At the PET-OMat-S+D3(BJ) (machine-learned potential) level, CrCuO2 (C2/m) (remark: doubtful) shows an atomic volume of 11.2 A^3/atom. When CrCuO2 (R-3m) is measured, the volume is 10.91 Å³/atom (diffraction). According to DFT (PBEsol), HfGeSi2O8 (I-4m2) (remark: doubtful: it includes the strain energy of another functional's geometry) has an enthalpy of formation of -2.60 eV/atom. According to DFT (PBE), CsCl-type SiRu (lattice parameters set to AlRu values) has a mean nearest-neighbour (NN) spacing of 2.601 Å and a ⟨d⟩ from the Si site to its 8 NNs of 2.601 Å. According to PET-OMat-S (machine-learned potential), Na3Ag2Cl5 (C2/m) (+1.5% uniaxial strain along [001]) has a strain energy of 0.471 meV atom⁻¹ and a uniaxial stress (+ tensile, − compressive) of 0.452 GPa. At the PBE+D3(BJ) level, lonsdaleite (C) (P63/mmc) shows an atomic volume of 5.6 A^3/atom. As measured, it has a volume of 5.66 Å³/atom (diffraction). According to PBE+D3(BJ), AlAgSi2N4 (I-4) has an electron band mass of 0.33 m_e. At the MACE-MPA-0 (machine-learned potential) level, Al2Ta3Ti3C4 (P3m1) (+1% biaxial strain parallel to (10-10)) shows an atomic volume of 13.0 A^3/atom. At the DFT (PBEsol) level, Mo2W (C2/m) (+1% biaxial strain parallel to (001)) shows an electronic density of states near the Fermi level (within about 0.2 eV) of 0.549 states/eV per atom, a strain energy of 4.434 meV atom⁻¹ and a mean in-plane normal stress in the tension-positive convention of 4.744 GPa.